ordered Ta0.75Nb0.25Re (I4/mmm, tetragonal), (1 1 4) surface plane
functional: r²SCAN
vacuum work function: 4.77 eV

Cs2PtSn3 (P-62m, hexagonal)
functional: HSE06
theoretical band gap Eg: 0.00 eV

Hf2O(AsO4)2 (Cmce, orthorhombic)
functional: HSE06
theoretical band gap Eg: 6.15 eV

NaSr2Y2Ge2O8(AsO4) (I41/acd, tetragonal), gallium dopant on a germanium site
functional: derived from HSE06, and from the study of a defect (r2SCAN, against HSE06's band edges, with one trapped carrier's self-interaction removed)
energy separation between the dopant's acceptor level and the closer band edge: 1.72 eV

AcFe9Si4 (P63/mmc, hexagonal)
functional: r²SCAN
γ (most stable face and termination): 0.86 J m-2
electron work function for the energetically most favorable surface orientation and termination: 3.11 eV

Gd2S3 (Pnma, orthorhombic)
functional: HSE06
formation energy: -2.27 eV/atom

La2ZrO5 (Pnma, orthorhombic)
functional: PBEsol ΔSCF, scaled to measurement
est. first 4f-to-5d transition energy of Ce(III) in absorption: 2.44 eV

TlIO3 (R3m, rhombohedral)
functional: r²SCAN
EST (hole): 0.62 eV
self-trapped hole level depth: 1.89 eV

UReB4 (P2/m)
functional: r²SCAN
ρ: 12.55 g/cm^3
ΔE vs. competing phases: 126 meV per atom
cohesive energy: 6.75 eV/atom
DOS(EF): 0.39 per eV per atom

CuSi2BN4 (Pmn21)
functional: HSE06
theoretical smallest direct gap: 4.49 eV
ρ: 4.54 g/cm^3
ΔE vs. competing phases: 211 meV per atom

Ga20Nb4SiO40 (C2/m, monoclinic)
functional: r²SCAN
shear modulus: 79 GPa
E: 205 GPa

ZrGa (Cmcm, orthorhombic)
functional: r²SCAN
ρ: 6.94 g/cm^3
ΔE vs. competing phases: -53 meV per atom
cohesive energy: 4.98 eV/atom
DOS(EF): 0.54 per eV per atom

Zr3Al6Ge (Cmmm, orthorhombic), (0 2 1) surface plane
functional: r²SCAN
vacuum work function: 4.19 eV

GeWO4 (C2/m, monoclinic), (2 0 -1) surface plane, against: TiO2
functional: band alignment (HSE06, as a correction to r2SCAN+rVV10)
HSE06 conduction band offset relative to rutile TiO2: 1.37 eV
HSE06 valence band offset Ev(rutile TiO2) − Ev(material): -3.68 eV
HSE06 minimum band offset relative to rutile TiO2: -3.68 eV

GaS2 (P-1, triclinic), (0 0 1) surface plane
functional: r2SCAN+rVV10
γ_surf: 0.29 J m-2

TlLuZnS3 (Cmcm, orthorhombic)
functional: r²SCAN
formation energy: -1.40 eV/atom

Na3La8CuNb4O24 (P-1, triclinic)
functional: HSE06
theoretical band gap Eg: 2.77 eV

Na2HfGeO5 (P21/c, monoclinic)
functional: DD-RSH-CAM with spin-orbit coupling
theoretical band gap Eg: 6.98 eV

In2AlO4F (Pnma)
functional: HSE06
theoretical band gap Eg: 3.50 eV

K2Sc9Te12 (P-31m, trigonal)
functional: r2SCAN+rVV10
ρ: 4.86 g/cm^3
ΔE vs. competing phases: 21 meV per atom
cohesive energy: 4.46 eV/atom
DOS(EF): 0.25 per eV per atom

Ba2Sr3Sb3 (P63/mcm, hexagonal)
functional: r2SCAN+rVV10
formation energy: -1.22 eV/atom

HfZnAs2 (I-42d), (100) surface, slab: large
functional: the study of adsorption in HSE06 (starting from r2SCAN's structures)
HSE06 adsorption energy of CO: -0.96 eV

Lu2Mn2O7 (Fd-3m, cubic)
functional: HSE06
theoretical smallest direct gap: 2.80 eV
theoretical energy gap including spin-orbit interaction: 2.76 eV

LaCoO3 (R-3c, rhombohedral)
functional: r²SCAN
V/N: 11.0 Å³/atom
lab value: LaCoO3 (Pm-3m): volume 11.15 Å³/atom (diffraction)

Na4Mg3CdH12 (P-1, triclinic)
functional: r²SCAN
formation energy: -0.22 eV/atom

Sr3B2N4 (Pm-3m)
functional: r²SCAN
formation energy: -1.29 eV/atom

ScC (Pnma, orthorhombic)
functional: r²SCAN
net magnetization: 0.00 μ_B/atom

ZrTaRu2 (P4/mmm, tetragonal), (2 1 1) surface plane
functional: r²SCAN
vacuum work function: 3.91 eV

Ge3Te2O12 (R-3, rhombohedral), (11-20) surface plane
functional: r²SCAN
γ_surf: 1.15 J m-2

Ni4VW3O16 (C2, monoclinic)
functional: r²SCAN
remark: the magnetic order is undecided
net magnetization: 0.04 μ_B/atom

LiZn6Mo16TcO56 (P1, triclinic)
functional: r²SCAN
formation energy: -1.97 eV/atom

Na5In2SbTe4S4 (P2, monoclinic)
functional: r²SCAN
ρ: 3.87 g/cm^3
ΔE vs. competing phases: 101 meV per atom
cohesive energy: 2.91 eV/atom